Simulation summary

crystal	symmetry	method	calculated energy band gap [eV]	observed
rhombohedral Bi2Ge3Te6	R-3m, #166	evGW0	0.94	band gap 0.24 eV (0 K, intrinsic conductivity against temperature)
orthorhombic YbHf2O4S	Cmcm, #63	HSE	1.64	-
Fr3AuSn4	P-4m2	HSE	0.78	-
orthorhombic ZrNbNi	Pnma, #62	r²SCAN	0.00	-